Simulation summary

HfPtS4 (P2/m) (+3% biaxial strain in the (100) plane) was studied in HSE06@PBE, where its theoretical lowest direct band-gap energy E_dir equals 1.762 eV.
tetragonal Dy4La3Fe16 (No. 121) was studied in PBE, where its E_form equals 0.1 eV/atom.
trigonal AlGaP2 (No. 156) was studied in PBEsol, where its ρ equals 3.245 g/cm³, its average nearest-neighbor distance equals 2.360 Å, its unit-cell edge length a equals 3.848 Å, its c-axis lattice parameter equals 6.333 Å and its mean Al-site bond distance (CN = 4) equals 2.363 Å.
Within PBE, NiPt3GeSi3 (Pm) (-3.6% biaxial strain in the (010) plane, other dimensions held) is found to have a near-Fermi-level density of states (DOS, window half-width ≈ 0.2 eV) of 0.268 states/eV per atom, a total energy per atom referenced to zero strain of 49.76 meV per atom and an average in-plane normal stress (+ tensile, − compressive) of -16.17 GPa.
orthorhombic BaMnPbAs (No. 44) was studied in vdW-DF-cx, where its net spin moment equals 0.0 Bohr magnetons per atom.
Within GFN1-xTB (tight binding), NbW3SSe7 (P3m1) (+2% uniaxial strain along [1-100]) is found to have a near-Fermi-level density of states (DOS, window half-width ≈ 0.4 eV) of 0.289 states/eV per atom, a total energy per atom referenced to zero strain of 3.268 meV per atom and an applied uniaxial stress (σ > 0 for tension) of 2.811 GPa.
Within LDA, rhombohedral Mg4TeSe3 (No. 160) (-2% biaxial strain parallel to (0001)) is found to have a cell volume per atom of 27 A^3/atom.
Within HSE06, hexagonal Al2SeS (No. 187) is found to have a theoretical energy band gap of 2.0 eV.
tetragonal MnNi3 (No. 123) was studied in PBE, where its unit-cell edge length a equals 2.513 Å, its c-axis lattice parameter equals 7.085 Å, its ρ equals 8.575 g/cm³, its average nearest-neighbor distance equals 2.503 Å, its distance from nickel to the closest atom in its first coordination shell equals 2.500 Å and its longest center-to-vertex distance in the Ni coordination polyhedron equals 2.518 Å.
Within PBEsol, rhombohedral LiNb2AgO6 (No. 155) (same cell size and shape as LiOs2AgO6) is found to have an average nearest-neighbor distance of 1.984 Å and a mean Nb-site bond distance (CN = 6) of 1.959 Å.
Within PBEsol, a two-dimensional (2D) nanosheet of TaS2 is found to have a vacuum work function of 6.0 eV.
orthorhombic GeSc2SeTe3 (No. 44) (+4.5% biaxial strain parallel to (100)) was studied in r2SCAN (remark: doubtful), where its CBM effective mass equals 0.52 m_e.
Within optB88-vdW, monoclinic Pt3CoGeSi3 (No. 6) (P = 16 GPa) is found to have a cell volume per atom of 14 A^3/atom.
tetragonal Ag2AlGaTe4 (No. 82) was studied in PBEsol, where its cell volume per atom equals 30 A^3/atom.
orthorhombic BeCo2O3 (No. 44) (-2% biaxial strain parallel to (001)) was studied in SevenNet-l3i5 (machine-learned potential), where its cell volume per atom equals 10 A^3/atom.
Experiment gives MgCu2 (Fd-3m) a band gap of 0 eV (a metal, no gap). Within PW91, cubic MgCu2 (No. 227) is found to have a theoretical energy band gap of 0.0 eV.
Within r2SCAN, monoclinic PdNi7Ge4Si4 (No. 6) (ε_[001] = -0.8%, uniaxial) is found to have a unit-cell edge length a of 5.308 Å, a cell length b of 6.818 Å, a c-axis lattice parameter of 5.726 Å, a ρ of 7.375 g/cm³, an average nearest-neighbor distance of 2.302 Å and a distance from silicon to the closest atom in its first coordination shell of 2.243 Å.
As measured, EuPb3 (Pm-3m) has a volume of 29.74 Å³/atom (diffraction). tetragonal EuPb3 (No. 123) was studied in MACE-MPA-0 (machine-learned potential), where its cell volume per atom equals 31 A^3/atom.
TiPd austenite was studied in PBEsol, where its near-Fermi-level density of states (DOS, window half-width ≈ 0.2 eV) equals 1.529 states/eV per atom and its mean Fermi velocity ⟨vF⟩ equals 3.640 10⁵ m/s.
Within WC, trigonal NiAs2O6 (No. 162) is found to have a cell volume per atom of 10 A^3/atom.
Within r2SCAN, monoclinic GeSi5N8 (No. 6) (-3.6% biaxial strain parallel to (100)) is found to have a lowest optical phonon frequency at Γ (imaginary shown as negative) of 154.4 cm^-1, a direction-averaged optical dielectric constant of 4.079 and a polarization-averaged long-wavelength refractive index of 2.020.
In the lab, GeSe (orthorhombic layered, Pnma) shows a = 4.44, b = 3.86, c = 10.81 Å (on the paper's own axes). In the lab, unstrained GeSe (orthorhombic, Pnma) shows a density of 5.56 g/cm³. Within rev-vdW-DF2, orthorhombic GeSe (ε_[001] = -1.5%, uniaxial) is found to have a unit-cell edge length a of 11.11 Å, a cell length b of 3.924 Å, a c-axis lattice parameter of 4.305 Å, a ρ of 5.367 g/cm³, an average nearest-neighbor distance of 2.580 Å and a distance from germanium to the closest atom in its first coordination shell of 2.580 Å.
tetragonal Sr3GaNbO7 (No. 107) was studied in HSE06, where its theoretical lowest direct band-gap energy E_dir equals 2.231 eV.
Within rSCAN, rhombohedral double perovskite Ba2LaIrO6 (-2.4% biaxial strain parallel to (0001)) is found to have a near-Fermi-level density of states (DOS, window half-width ≈ 0.2 eV) of 0.348 states/eV per atom, a spin polarization near the Fermi level of -100 % and a largest single-site spin moment (m_max) of 1.197 Bohr magnetons.